Calculated properties

## Al2AsN [P4/mmm], -1.5% uniaxial strain along [100]
r²SCAN results
density of states N(E) averaged over approximately EF ± 0.2 eV: 0.111 states/eV per atom
E_strain: 2.196 meV/atom
uniaxial stress (tension positive): -3.483 GPa

## Ga4P3As [Amm2], at 1.5 GPa
HSEsol results
theoretical minimum direct band gap: 2.011 eV

## Zn2FeSi [Fm-3m]
r²SCAN results
remark: not the ground state
magnetic moment: 0.54 μB/atom

## Al3PAs2 [Cmc21], -1.5% uniaxial strain along [010]
rSCAN results
average electron effective mass: 0.32 m_e

## ZrO2 [Pca21], -0.5% biaxial strain in the (001) plane
GGA-PBE results
harmonic average of the effective mass of holes over crystal directions: 1.905 m_e
E_strain: 0.711 meV/atom
half-trace of the in-plane stress tensor (compression negative): -1.965 GPa

## α-WO3 [P4/nmm]
LDA results
arithmetic mean of the Voigt and Reuss shear moduli: 104.9 GPa
Young's modulus (Voigt–Reuss–Hill average): 269.6 GPa
relative total energy (P6/mmm phase taken as zero): -20.99 meV/atom
Poisson's ratio (Hill): 0.285
longitudinal sound speed in the polycrystalline material: 7.044 km/s
polycrystalline transverse sound velocity: 3.864 km/s

## RbPbBr2I [P4/mmm]
PBE+SOC results
wavenumber of the lowest-lying optical phonon at the Brillouin zone centre (negative if imaginary): -36.25 cm-1

## RuTiS4 [Cmmm], at 2.5 GPa
GGA-PBE results
volume: 18.3 Å³ per atom

## orthorhombic tridymite (SiO2) [C2221]
BKS (force field) results
volume: 14.8 Å³ per atom
observed: volume 15.08 Å³/atom (diffraction)

## GeSi2C2Sn [Imm2]
GGA-PBE results
density of states N(E) averaged over approximately EF ± 0.2 eV: 0.238 states/eV per atom

## cubic Na2WO4, at 5 GPa
HSE06@PBE results
theoretical band gap: 6.78 eV

## CuAu-ordered InGaP2 [P-4m2]
PET-OMAD-S (machine-learned potential) results
remark: without LO-TO splitting
highest phonon wavenumber at q = 0 (without LO–TO splitting): 330 cm-1
observed: InGaP2 (alloy, F-43m): highest zone-centre phonon 372 cm⁻¹ (infrared transmission)

## In4AlP2As3 [R3m]
r2SCAN+D3(BJ) results
volume: 25.8 Å³ per atom

## CaFeOS [Cmc21]
CHGNet 0.3.0 (machine-learned potential) results
remark: doubtful: it relaxed to a cell whose proportions differ from the given one's by over 8%
arithmetic mean of the Voigt and Reuss shear moduli: 14.45 GPa
Young's modulus (Voigt–Reuss–Hill average): 40.11 GPa
Poisson's ratio (Hill): 0.388
longitudinal sound speed in the polycrystalline material: 4.899 km/s
polycrystalline transverse sound velocity: 2.097 km/s
Debye characteristic temperature from elastic data: 268.3 K

## In2Al2P3As [Amm2]
GGA-PBEsol results
volume: 23.4 Å³ per atom

## RuFe3C4 [R3]
GGA-PBEsol results
volume: 8.8 Å³ per atom

## Sb2Se2Te, sheet
HSE06@PBE results
theoretical minimum direct band gap: 1.381 eV

## GeTaCSn [Pmm2]
r²SCAN results
formation energy from the elements: 0.54 eV/atom

## SnPb7 [Pmm2]
GGA-PBEsol results
density of states N(E) averaged over approximately EF ± 0.2 eV: 0.291 states/eV per atom

## CdHgTe2 [P-6m2], started as P-6m2
r²SCAN results
formation energy from the elements: -0.23 eV/atom

## HgZnTe2 [P3m1], +1.5% biaxial strain in the (0001) plane, other dimensions held
PET-OMAD-S (machine-learned potential) results
E_strain: 4.139 meV/atom
half-trace of the in-plane stress tensor (compression negative): 1.372 GPa

## CuAu-I ordered InGaAs2 [P-4m2]
GGA-PBE results
D_calc: 5.215 g cm⁻³
mean nearest-neighbour (NN) spacing: 2.554 Å
a-axis lattice constant: 4.214 Å
c-axis lattice parameter: 5.996 Å
average nearest-neighbor distance at the 4-coordinate As site: 2.588 Å

## CdSn3O4 [P4/mmm]
GGA-PBE results
theoretical band gap: 0.00 eV

## Ga2PAs [P3m1]
HSE03 results
theoretical band gap: 1.34 eV
observed: GaP0.5As0.5 (alloy, F-43m): band gap 2.05 eV

## Ba3HfTi2O9 [Pmm2], -1.6% uniaxial strain along [010]
SevenNet-0 (machine-learned potential) results
E_strain: 2.423 meV/atom
uniaxial stress (tension positive): -3.484 GPa

## PbGeBr2I2 [R-3m]
optB88-vdW results
theoretical minimum direct band gap: 1.414 eV

## CdZnTi2O6 [R3], -1% biaxial strain in the (0001) plane
MACE-MPA-0 (machine-learned potential) results
volume: 11.3 Å³ per atom

## K3PtO2 [P42/mnm], on the lattice of Rb3PtO2
GGA-PBE results
theoretical band gap: 0.00 eV

## Mg4HfTiO8 [P2221], +0.8% biaxial strain in the (001) plane
r²SCAN results
a-axis lattice constant: 6.090 Å
length of lattice vector b: 6.122 Å
c-axis lattice parameter: 8.426 Å
D_calc: 4.774 g cm⁻³
mean nearest-neighbour (NN) spacing: 1.980 Å
d_min(Hf–first shell): 2.026 Å

## Ga3AlP4 [Cm], -2% biaxial strain in the (010) plane
GGA-PBEsol results
average electron effective mass: 0.37 m_e

## cubic ReO3, +1% uniaxial strain along [001]
GGA-PBE results
remark: without LO-TO splitting
highest phonon wavenumber at q = 0 (without LO–TO splitting): 701 cm-1

## YGaAlN3 [Imm2], +2.4% biaxial strain in the (001) plane
GGA-PBE results
theoretical minimum direct band gap: 1.401 eV